First-principles data

PET-MAD-S 1.6 (machine-learned potential) gives gamma-Ge3N4 [Fd-3m] a volume of 10 Å³ per atom. MACE-MPA-0 (machine-learned potential) predicts that CoMgZn3O5 [Imm2] has a volume of 10 Å³ per atom. SevenNet-l3i5 (machine-learned potential) gives Tl2BiAsCl8 [Immm, #71] a volume of 35 Å³ per atom. PET-OMat-S (machine-learned potential) gives Sn4Hf3GeN8 [Pm, #6] a volume of 17 Å³ per atom. GGA-PBEsol gives In2SbGa6Al3P12 [C2, #5] a volume of 22 Å³ per atom. GGA-PBE gives FeB-type HfSi [Pnma] a volume of 17 Å³ per atom. When HfSi (Pnma) is measured, the volume is 16.97 Å³/atom (diffraction). GGA-PBEsol predicts that Zn8S6SeTe [Cm] has a volume of 21 Å³ per atom. GGA-PBE predicts that Al5SbP3As [P1, #1] has a volume of 23 Å³ per atom. MACE-MPA-0+D3(BJ) (machine-learned potential) gives Al3AsP2O12 [C2, #5] a volume of 13 Å³ per atom. SevenNet-0+D3(BJ) (machine-learned potential) gives PbZrSn2O8 [Cmm2, #35] a volume of 13 Å³ per atom. GGA-PBE gives NaLiCO3 [C2/m, #12] a volume of 11 Å³ per atom. In experiments on NaLiCO3 (P1), the volume is 10.78 Å³/atom (295 K, diffraction). rVV10 predicts that WNbSeSTe2 [P3m1, #156] has a volume of 24 Å³ per atom. PET-OMat-S (machine-learned potential) predicts that Mn2Ru3 [Immm, #71] (remark: not the ground state) has a volume of 13 Å³ per atom. GFN1-xTB (tight binding) predicts that InGaAlP3 [Cm, #8] has a volume of 23 Å³ per atom. EAM (force field) predicts that α-Ti [P6_3/mmc, #194] has a volume of 18 Å³ per atom. Measurements on Ti (P63/mmc) find a volume of 17.64 Å³/atom (diffraction). LDA gives Ca3MgSe4 [Pm-3m, #221] a volume of 23 Å³ per atom.